[AM05] orthorhombic PtSi (Pnma), +3% biaxial strain in the (001) plane, other dimensions held: density of states within about 0.2 eV of the Fermi level = 0.255 states/eV per atom
[r²SCAN] α-CsPbBr3: theoretical smallest direct gap = 2.177 eV
[RPBE] Y-Ru-Al compound YRu4Al8 (I4/mmm): density of states within about 0.4 eV of the Fermi level = 0.715 states/eV per atom
[GFN1-xTB (tight binding)] Si7C4Ge3 (R3m), -2.25% (0001) biaxial strain: density of states within about 0.4 eV of the Fermi level = 0.241 states/eV per atom
[RPBE] silver bismuth fluoride (AgBiF4) (Cmmm): formation energy = -1.97 eV/atom
[GGA-PBE] L12 TaCo3 (Pm-3m): density of states within about 0.2 eV of the Fermi level = 0.991 states/eV per atom, mean Fermi velocity = 2.450 10⁵ m/s
[AM05] ZrSF2 (P4/mmm): shear modulus (Hill average) = 40.06 GPa, Young's modulus (Hill average) = 104.4 GPa, elastic constant C11 = 216.1 GPa, elastic constant C12 = 8.53 GPa, elastic constant C13 = 12.15 GPa
[GGA-PBEsol] Ir2Ni2SiGe3 (Pm), +1% (001) biaxial strain: density of states within about 0.2 eV of the Fermi level = 0.315 states/eV per atom, energy relative to the unstrained cell = 2.332 meV/atom, mean in-plane stress, positive in tension = 2.775 GPa
[PBE+D3(BJ)] copper aluminum iodide (CuAlI4), two-dimensional (2D) nanosheet, ε_biax = -0.5% in plane: electron affinity = 4.23 eV
[PET-OMAD-S (machine-learned potential)] Al4PAs2Sb (Pm), -1.5% (010) biaxial strain: volume = 23.2 Å³/atom
[GGA-PBE] ytterbium rhenium manganese antimonide (YbReMnSb2) (P3m1), -1.5% uniaxial deformation along [0001] (remark: doubtful): density of states within about 0.2 eV of the Fermi level = 0.532 states/eV per atom
[GGA-PBEsol] gallium aluminum nitride (GaAlN2) (P3m1), +1.6% (0001) biaxial strain: volume = 11.2 Å³/atom
[GGA-PBEsol] potassium silver aluminum chloride (K2AgAlCl6) (Fm-3m), +0.8% (001) biaxial strain: electron effective mass = 0.31 m_e
[GGA-PBE] silver indium gold antimonide (Ag3In3AuSb) (Pmm2) (remark: doubtful: the k-mesh, or the interpolation on it, may be too coarse): density of states within about 0.2 eV of the Fermi level = 0.319 states/eV per atom
[GGA-PBEsol] TiCrAlC (P-3m1), P3m1 order with 17% unlike pairs: density of states within about 0.4 eV of the Fermi level = 0.689 states/eV per atom, energy relative to the P63mc order = 34.66 meV/atom
[LAK] Co2Ru2GeSi3 (Pm): density of states within about 0.2 eV of the Fermi level = 0.406 states/eV per atom, spin polarisation near the Fermi level = -56.27 %, largest spin moment on one atom = 1.080 μB
[r²SCAN] Sb2SeTe2, two-dimensional (2D) nanosheet, ε_biax = -1.5% in plane: theoretical band gap = 0.98 eV
[RPBE] Cd2ZnSTe2 (P3m1): shear modulus (Hill average) = 12.82 GPa, Young's modulus (Hill average) = 34.43 GPa, elastic constant C11 = 52.43 GPa, elastic constant C12 = 28.29 GPa, elastic constant C13 = 24.69 GPa, elastic constant C33 = 68.70 GPa
[GGA-PBEsol] scandium yttrium nitride (Sc2YN3) (P-3m1), +1% (0001) biaxial strain: density of states within about 0.2 eV of the Fermi level = 0.027 states/eV per atom, energy relative to the unstrained cell = 3.111 meV/atom, mean in-plane stress, positive in tension = 4.230 GPa
[rSCAN] lithium mercury silicide (LiHg2Si2) (P4/mbm), lattice fixed to that of LiRh2Si2 (remark: doubtful): density of states within about 0.2 eV of the Fermi level = 0.239 states/eV per atom
[GGA-PBEsol] yttrium scandium aluminum nitride (YSc2AlN4) (Cm), Cm-type order, 46% pairs of dissimilar atoms: lattice constant a = 10.51 Å, lattice constant b = 3.165 Å, lattice constant c = 5.533 Å, density = 4.787 g/cm³, mean distance to the nearest neighbour = 2.177 Å
[GGA-PBEsol] LaYGeI2, two-dimensional (2D) nanosheet (remark: doubtful: the gap is so narrow that the bands may be inverted): electron effective mass = 0.19 m_e
[r²SCAN] Zr3SiO8 (Pmmm), on the lattice of Zr3TiO8: mean distance to the nearest neighbour = 2.096 Å, mean distance from the Si site to its 8 nearest neighbours = 2.064 Å
[r²SCAN] cubic BAs (F-43m): volume = 13.7 Å³/atom [lab value: volume 13.63 Å³/atom (diffraction)]
[PBE+D3(BJ)] HfZrBr3Cl3 (P31m), at a pressure of 2 GPa (remark: doubtful: the average over energy may be far from the value at the Fermi level itself, and can even change the other way): density of states within about 0.2 eV of the Fermi level = 0.308 states/eV per atom
[GGA-PBE] B20 CoSi (P213), +3.6% (001) biaxial strain: volume = 11.5 Å³/atom
[HSE] rhombohedral LaGaO3 (R-3c), started as R3c: theoretical band gap = 5.12 eV [lab value: LaGaO3 (orthorhombic perovskite, Pnma): band gap 4.4 eV]
[GGA-PBEsol] Ga-Cu compound Ga2Cu (Fm-3m): volume = 15.8 Å³/atom [lab value: Ga2Cu (P4/mmm): volume 15.59 Å³/atom (diffraction)]
[Stillinger-Weber (force field)] WSSe, two-dimensional (2D) nanosheet, ε_biax = -1% in plane (remark: without LO-TO splitting): highest zone-center phonon = 482 cm-1
[GGA-PBEsol] zirconium vanadium molybdenum silicide (ZrVMoSi6) (P2): shortest distance from Mo to its first shell of neighbours = 2.533 Å, longest distance from Mo to its first shell of neighbours = 2.763 Å
[GGA-PBE] GaAl2PAs2 (Cm), -2.25% (001) biaxial strain: hole mass (harmonic mean over directions) = 0.227 m_e, energy relative to the unstrained cell = 9.987 meV/atom, mean in-plane stress, positive in tension = -3.166 GPa
[GGA-PBEsol] Na3Au2 (P4/mmm), at 2 GPa: density of states within about 0.2 eV of the Fermi level = 0.226 states/eV per atom